First-principles data

monoclinic ordered Bi2S1.5Te1.5 [C2/m] by r²SCAN+D3(BJ) => volume 31.4 Å³/atom
orthorhombic ZrSi2O6 [C222], at a pressure of 4 GPa by GGA-PBE => volume 16.8 Å³/atom
orthorhombic AuInSn [Amm2] by r²SCAN => volume 24.4 Å³/atom
orthorhombic NaBaCrO3 [Cmce] by PBE+U => volume 18.0 Å³/atom
tetragonal MgCdSn2O4 [P4mm] by rev-vdW-DF2 => volume 17.7 Å³/atom
rhombohedral CrFeO3 [R32], (11-20) biaxial strain, ε = +0.75% by PET-OMat-S (machine-learned potential) => volume 10.5 Å³/atom
rhombohedral GaBNSb [R3m], at a pressure of 3 GPa by GGA-PBE => volume 15.3 Å³/atom
trigonal ordered In0.5Al0.5P [P3m1], ε_[1-100] = +2%, uniaxial by GGA-PBEsol => volume 23.0 Å³/atom
orthorhombic Cs2LiTe3 [Cmcm] by GGA-PBEsol => volume 45.1 Å³/atom
trigonal RuCoNi [P3m1], (0001) biaxial strain, ε = +2% by PET-OMat-S (machine-learned potential) => volume 12.4 Å³/atom
tetragonal PbSiGe2 [P-4m2], ε_[110] = -1%, uniaxial by SevenNet-0 (machine-learned potential) (remark: doubtful: it relaxed to a cell whose proportions differ from the given one's by over 8%) => volume 27.5 Å³/atom
orthorhombic TiSiO4 [Cmmm] by vdW-DF-cx => volume 9.2 Å³/atom
orthorhombic MgZn2Se3 [Imm2], ε_[001] = +3%, uniaxial by WC => volume 24.4 Å³/atom
monoclinic PdCrO2 [C2/m], (010) biaxial strain, ε = -0.75% by GGA-PBE => volume 11.3 Å³/atom
orthorhombic KCuZrS3 [Cmcm] by GGA-PBE => volume 22.1 Å³/atom
β-CoGa by r²SCAN => volume 11.5 Å³/atom [measured: volume 11.92 Å³/atom (diffraction)]